formula  space group  case  method  remark  result  experiment
WN  P6<sub>3</sub>/mmc  -  DFT-LDA  -  average volume per atom 10.0 Å^3/atom  WN (P-6m2): volume = 10.23 Å³/atom (diffraction)
PbSiS4  I-4  -  PET-OMat-S (machine-learned potential)  doubtful: it relaxed to a cell whose proportions differ from the given one's by over 8%  average volume per atom 28.9 Å^3/atom  -
NaCl-type GaN  -  -  DFT-LDA  -  theoretical band-gap energy 0.42 eV  GaN (P63mc): band gap = 3.3 eV (0 K, direct)
AuAlSe<sub>2</sub>  P3m1  -  GGA-PBE  -  average volume per atom 26.3 Å^3/atom  -
HfZrO<sub>4</sub>  P-4m2  +3.6% strain applied along the [001] axis  GGA-PBEsol  without LO-TO splitting  top zone-centre optical mode 660 cm^-1  -
SiCO<sub>4</sub>  P6<sub>3</sub>mc  -  PBE0@PBE  -  theoretical band-gap energy 8.32 eV  -
MgCdZn2Te4  Cm  +0.75% biaxial strain in the (001) plane  WC  -  theoretical minimum direct band gap 1.108 eV  -
ZrTi<sub>3</sub>Re<sub>8</sub>  P3m1  sheared by +6.75% between the [11-20] and [1-100] axes  r²SCAN  -  density of states N(E) averaged over approximately E<sub>F</sub> ± 0.4 eV 0.917 states/eV per atom; ΔE vs. the undeformed cell 14.75 meV per atom; τ 4.355 GPa  -
cubic BaTiO<sub>3</sub>  -  +3% strain applied along the [001] axis  rigid-ion Morse (force field)  -  average volume per atom 12.9 Å^3/atom  unstrained BaTiO3 (Pm-3m): volume = 12.89 Å³/atom (diffraction)
Hf<sub>3</sub>NiSi<sub>4</sub>  Pm  cell parameters taken from Ti<sub>3</sub>NiSi<sub>4</sub>  GGA-PBEsol  -  mean nearest-neighbor separation 2.435 Å; average distance from the Hf site to its first coordination shell 2.682 Å  -
LaPdIn2  Cmmm  -  MACE-MPA-0 (machine-learned potential)  doubtful: it relaxed to a cell whose proportions differ from the given one's by over 8%; without LO-TO splitting  top zone-centre optical mode 177 cm^-1  -
GaIn<sub>2</sub>BN<sub>4</sub>  Cm  pressurized to 2 GPa  PET-OMAD-S (machine-learned potential)  -  average volume per atom 11.8 Å^3/atom  -
rhombohedral InSe  -  pressurized to 4.5 GPa  GW (G₀W₀@PBE)  -  theoretical band-gap energy 1.20 eV  InSe (γ, R3m) at ambient pressure: band gap = 1.25 eV (single crystal, 298 K, PL peak energy, exfoliated multilayer flake about 20 nm thick, photoluminescence)
Sc<sub>3</sub>In<sub>2</sub>AlN<sub>6</sub>  C2/m  -  DFT-LDA  doubtful  hole effective mass m<sub>h</sub>* harmonically averaged over directions 0.661 mₑ  -
WSi2O6  C222  -  GGA-PBE  doubtful: the gap is so narrow that the bands may be inverted  conduction-band effective mass 1.43 mₑ  -
PtNiGeSi  P2<sub>1</sub>  -  GGA-PBE  -  DOS(E<sub>F</sub>) 0.386 states/eV per atom  -
CsNdNi<sub>4</sub>As<sub>4</sub>  C2/m  -  GGA-PBEsol  -  formation energy -0.47 eV/atom  -
CdZnW<sub>2</sub>O<sub>8</sub>  P2  -0.8% strain applied along the [001] axis  GGA-PBE  -  ΔE vs. the undeformed cell 0.380 meV per atom; σ (uniaxial, tension positive) -1.208 GPa  -
TiZrO<sub>4</sub>  Cmmm  -  GGA-PBEsol  -  formation energy -3.26 eV/atom  TiZrO4 (alloy, Pbcn): formation enthalpy = -3.497 eV/atom (298 K, oxide-melt solution calorimetry)
CrGaO<sub>3</sub>  R32  biaxial ε<sub>∥</sub> = +2.25%, (0001) plane  PET-OMat-S (machine-learned potential)  -  average volume per atom 10.5 Å^3/atom  -
PbHCl  P63/mmc  -  PET-OMAD-S (machine-learned potential)  -  average volume per atom 19.0 Å^3/atom  -
PbGeSe<sub>3</sub>  P3m1  -  r2SCAN+rVV10  doubtful: it relaxed to a cell whose proportions differ from the given one's by over 8%  formation energy -0.26 eV/atom  -
Ta2AsP  Imm2  -1.5% biaxial strain in the (001) plane  PBE+SOC  -  density of states N(E) averaged over approximately E<sub>F</sub> ± 0.2 eV 0.121 states/eV per atom  -
LaB6  Pm-3m  -  BLYP  -  formation energy -0.56 eV/atom  formation enthalpy = -400 kJ/mol (cubic hexaboride)
Al3NPAs  P3m1  -1.6% biaxial strain in the (0001) plane  GGA-PBE  -  average volume per atom 17.6 Å^3/atom  -
ZnSiN<sub>2</sub>  R3m  pressurized to 15 GPa  GGA-PBEsol  -  conduction-band effective mass 0.45 mₑ  -
Cd<sub>2</sub>SeTe  P3m1  -2% strain applied along the [1-100] axis  GGA-PBEsol  -  a 4.378 Å; unit-cell edge length c 7.286 Å; density 5.836 g cm⁻³; mean nearest-neighbor separation 2.667 Å; shortest Te–neighbor distance in the first coordination shell 2.757 Å; first-shell Te bond distance (max.) 2.802 Å  -
SnGeSi<sub>4</sub>N<sub>8</sub>  Pm  ε<sub>biax</sub> = -3% in the (001) plane, all other strains zero  GFN1-xTB (tight binding)  doubtful  hole effective mass m<sub>h</sub>* harmonically averaged over directions 4.974 mₑ  -
Zn<sub>2</sub>SnGeO<sub>6</sub>  R3  biaxial ε<sub>∥</sub> = -3%, (0001) plane  SevenNet-l3i5 (machine-learned potential)  -  average volume per atom 10.5 Å^3/atom  -
Sc<sub>3</sub>AlN<sub>4</sub>  R-3m  -  GGA-PBEsol  -  wavenumber of the lowest-lying optical phonon at the Brillouin zone centre (negative if imaginary) 151.6 cm^-1  -
BaCu<sub>2</sub>Se<sub>2</sub>  I4/mmm  -  r²SCAN  -  average volume per atom 21.7 Å^3/atom  volume = 21.52 Å³/atom (diffraction)
PdAuSn8  C222  -  rev-vdW-DF2  doubtful: it includes the strain energy of another functional's geometry  formation energy -0.20 eV/atom  -